formula; symmetry; method; remark; highest phonon wavenumber at q = 0 (without LO–TO splitting) [cm-1]; observed
Mg2GeO4 (magnesium orthogermanate); C2/m, No. 12; rigid-ion Morse (force field); without LO-TO splitting; 842; Mg2GeO4 (Fd-3m): highest zone-centre phonon = 777 cm⁻¹ (powder, Raman)
KHBr2; I4/mcm, No. 140; optB88-vdW; without LO-TO splitting; 979; -
BeAg2PbTe4; Ama2; PET-MAD-S 1.6 (machine-learned potential); without LO-TO splitting; 422; -
PbZn3Se2Te2; Pmm2, No. 25; PET-OMat-S+D3(BJ) (machine-learned potential); without LO-TO splitting; 203; -